alpha-molybdenum disilicide(001), 15.6 Å film
functional: DFT-r2SCAN
work function: 4.6 eV
measured: MoSi2 (I4/mmm): work function = 4.73 eV

orthorhombic tantalum disilicide(001) [Fddd], 10.8 Å film
functional: DFT-PBE
DOS near E$_F$ (about ±0.2 eV): 0.663 states/eV per atom

hexagonal CsLuS$_2$(11$\bar{2}$0) [P6$_3$/mmc], 9.9 Å film
functional: DFT-PBEsol
CBM depth below vacuum: 1.9 eV

monoclinic Ga$_3$AlAs$_4$(010) [Cm], 4.1 Å film
functional: DFT-PBE
ionization energy: 5.3 eV

WMoSe4 [Pmma], sheet, 1 layer
functional: PBE+D3(BJ)
CBM depth below vacuum: 3.7 eV

rhombohedral InScZnO$_4$ [R3m]
functional: SevenNet-0 (machine-learned potential)
V/N: 13 Å³/atom

monoclinic WMo$_2$S$_3$Se$_3$ [Cm], freestanding sheet, 1 layer
functional: DFT (LDA)
remark: doubtful
CBM depth below vacuum: 4.0 eV

monoclinic VSnS$_4$ [P2/m], freestanding sheet, 3 layers
functional: DFT (LDA)
DOS near E$_F$ (about ±0.2 eV): 0.469 states/eV per atom
spin polarisation near the Fermi level: 37.41 %
maximum local spin moment: 0.583 μB

R-manganese dioxide(100), 4.5 Å film
functional: DFT (LDA)
remark: not the ground state
surface energy γ: 1.2 J/m²

rhombohedral perovskite potassium niobate
functional: DFT-PBE
total (electronic + ionic) dielectric constant: 28
measured: KNbO3 (Amm2): static permittivity = 1000 (component relevant to r42)

trigonal In$_2$AlN$_3$ [P3m1], neutral vacant In site (VIn) (site 2 of 2), 24-atom cell
functional: LAK
computed maximum gap around the Fermi energy: 0.633 eV
computed gap between the highest occupied and lowest unoccupied levels: 0.633 eV

LiCuAl10O16 [P2/m], neutral F interstitial, 28-atom cell
functional: DFT-PBEsol
total spin magnetic moment of the cell: 1 μB
maximum local spin moment: 0.610 μB

tetragonal HfTiC$_2$ [P4/mmm]
functional: DFT-PBEsol
unit cell dimension a: 3.164 Å
lattice parameter c: 4.458 Å

Cu2SnS3 [Cc], (010) surface, 17.1 Å film
functional: DFT-PBE
ionization energy: 4.9 eV
measured: Cu2SnS3 (Cc): ionisation energy = 5.18 eV (powder, photoemission yield spectroscopy)

monoclinic ZrTiSe$_2$Te$_2$ [Pm]
functional: DFT-r2SCAN
remark: doubtful: it includes the strain energy of another functional's geometry
formation energy from the elements: -1.2 eV/atom

monoclinic GeSi$_2$N$_4$ [Pm], neutral vacant Ge site (VGe) (site 1 of 2), 28-atom cell
functional: B3LYP
computed maximum gap around the Fermi energy: 2.819 eV
computed gap between the highest occupied and lowest unoccupied levels: 0.551 eV
total spin magnetic moment of the cell: 4 μB
maximum local spin moment: 0.794 μB

orthorhombic Zn$_2$Zr$_4$NiPdIn$_2$ [Amm2]
functional: SevenNet-l3i5 (machine-learned potential)
remark: doubtful: it relaxed to a cell whose proportions differ from the given one's by over 8%
bulk modulus K: 97 GPa

trigonal CaFCl [P3m1], freestanding sheet, 1 layer
functional: GLLB-SC
computed band gap E$_g$: 6.8 eV

MgZnF4 [P-421m]
functional: GLLB-SC
average electron effective mass: 0.63 mₑ

orthorhombic LiFeF$_4$ [Cmmm]
functional: DFT-PBEsol
remark: not the ground state; doubtful: it includes the strain energy of another functional's geometry
formation energy from the elements: -2.4 eV/atom

HfZrSe2Te2 [P2/m], sheet, 1 layer
functional: r²SCAN+D3(BJ)
nearest-neighbor distance averaged over all atoms: 2.745 Å
thickness between the outermost atoms: 3.650 Å
unit cell dimension a: 3.883 Å
length of lattice vector b: 6.713 Å

K2PtCl6-type rubidium hexachlorotellurate(111), 18.3 Å film
functional: DFT (LDA)
CBM depth below vacuum: 3.8 eV

monoclinic MgZnO$_2$ [C2/m]
functional: DFT-r2SCAN
V/N: 10 Å³/atom

Co2B [I4/mcm]
functional: DFT-PBEsol
unit cell dimension a: 4.904 Å
lattice parameter c: 4.191 Å
D$_{calc}$: 8.481 g/cm³
nearest-neighbor distance averaged over all atoms: 2.102 Å
minimum interatomic distance: 2.096 Å
measured: a = 5.014, c = 4.215 Å, density = 8.05 g/cm³ (tetragonal)

rhombohedral BiSbSTe$_2$ [R3m], freestanding sheet, 2 layers
functional: PBE0@PBE
computed band gap E$_g$: 1.2 eV

chalcopyrite BeSiAs$_2$(110) [I$\bar{4}$2d], 3.8 Å film
functional: LAK
ionization energy: 5.9 eV

rhombohedral CuZnO$_2$ [R3m], In substituting for Zn (InZn), 25% In
functional: vdW-DF-cx
DOS near E$_F$ (about ±0.4 eV): 0.520 states/eV per atom

rutile-type rhodium dioxide(110), 9.5 Å film
functional: DFT-PBEsol
work function: 6.5 eV

monoclinic Cu$_3$Se$_2$ [Cm]
functional: DFT-PBEsol
unit cell dimension a: 8.823 Å
length of lattice vector b: 8.821 Å
lattice parameter c: 4.335 Å

B20 nickel monosilicide(001) [P2$_1$3], 6.7 Å film
functional: DFT-PBEsol
DOS near E$_F$ (about ±0.2 eV): 0.378 states/eV per atom

MoSeTe, neutral vacant Te site (VTe) (site 2 of 2) in a sheet, 36-atom cell, from the pure elements
functional: PET-OMAD-S (machine-learned potential)
E$_f$: 1.8 eV

tetragonal RbFe$_2$As$_2$(101) [I4/mmm], 3.6 Å film
functional: DFT-PBEsol
DOS near E$_F$ (about ±0.2 eV): 0.634 states/eV per atom
spin polarisation near the Fermi level: -71.80 %
maximum local spin moment: 2.089 μB